First-principles data

compound & space group & case & theory & result & observed \\
\hline
ordered Sc0.5Al0.5N & P-6m2, hexagonal & +1.5% shear strain between [1-100] and [0001] & B3LYP & calculated minimum direct band gap 3.652 eV & - \\
silicon dioxide & Cc, monoclinic & -3.6% uniaxial strain along [010] & non-SCC DFTB (tight binding) & atomic volume 13.7 Å^3/atom & unstrained SiO2 (Cc): volume = 14.74 Å³/atom (diffraction) \\